Task: estimate the r2SCAN result for Sn-119 Mossbauer data on Heusler HoPd2Sn.
Answer: isomer shift against CaSnO3 or SnO2 (Sn) 1.55 mm/s and quadrupole splitting (Sn) 0.00 mm/s

Q: What does r2SCAN give for BaAu$_{6}$Ge$_{3}$ [R3, rhombohedral]?
A: The states at the Fermi level is 0.44 per eV per atom.

Task: estimate the r2SCAN result for Sr$_{4}$Ca$_{5}$ [I4/mmm, tetragonal].
Answer: resistivity times mean free path along worst axis 23.1 ×10⁻¹⁶ Ω m² and spin polarisation of current -4 %

Task: estimate the r²SCAN+U result for Ba$_{2}$VO$_{4}$ [I4/mmm, tetragonal].
Answer: electrons per atom (filled shells, Ba 5p) 5.8, band centre from the valence band top (filled shells, Ba 5p) -11.98 eV, electrons per atom (filled shells, V 3d) 2.9, band centre from the valence band top (filled shells, V 3d) -3.49 eV, electrons per atom (filled shells, O 2p) 5.1 and band centre from the valence band top (filled shells, O 2p) -3.13 eV

Q: What does r²SCAN+rVV10 give for Na4CdP2 [R-3m]?
A: The electrons per atom (filled shells, Cd 4d) is 9.9, the band centre from the valence band top (filled shells, Cd 4d) is -8.59 eV, the electrons per atom (filled shells, P 3p) is 4.7 and the band centre from the valence band top (filled shells, P 3p) is -1.19 eV.

Task: estimate the r²SCAN+rVV10 result for PbTmInCl$_{6}$ [P-31c, trigonal].
Answer: nearest neighbours (Tm–Cl) 2.60 Å, nearest neighbours (Pb–Cl) 2.89 Å and nearest neighbours (In–Cl) 3.14 Å

Task: estimate the r2SCAN result for Ti$_{4}$ZnAl$_{3}$ [P4/mmm, tetragonal].
Answer: mean Bader charge (Ti) 0.84 e, mean Bader charge (Zn) -1.01 e and mean Bader charge (Al) -0.78 e

Task: estimate the r²SCAN+U shifted to the HSE06 gap result for Fe$_{5}$Cr(PO$_{4}$)$_{6}$ [R3, rhombohedral].
Answer: refractive index at 589 nm (across c) 1.92 and refractive index at 589 nm (along c) 2.01

Q: What does r2SCAN give for HfPdAg [P4/nmm, tetragonal]?
A: The nearest neighbours (Hf–Pd) is 2.76 Å and the nearest neighbours (Ag–Ag) is 2.84 Å.

Task: estimate the r²SCAN+rVV10 result for Bi2F7 [P21/m].
Answer: electron mass within layers 4.4 m_e, electron density of states mass 4.9 m_e, effective density of conduction states at 300 K 2.7e+20 per cm³, distance to the next conduction band 0.00 eV, hole mass 1.7 m_e and hole mass within layers 1.2 m_e

Task: estimate the r²SCAN+rVV10 result for CaYb$_{2}$SbBr$_{3}$ [P4/mmm, tetragonal].
Answer: field gradient Vzz (Ca) -4.53 ×10²¹ V/m², field gradient's asymmetry (Ca) 0.00, quadrupole coupling size (Ca) 4.47 MHz, highest NQR line (Ca) 0.958 MHz, field gradient Vzz (Sb) -0.005 ×10²¹ V/m² and field gradient's asymmetry (Sb) 0.00

Task: estimate the r²SCAN+rVV10 result for C$_{18}$H$_{10}$BrFNNiS$_{10}$ [P1, triclinic].
Answer: volume 14.2 Å³ per atom
Measurements on it find a volume of 14.88 Å³/atom (296 K, diffraction).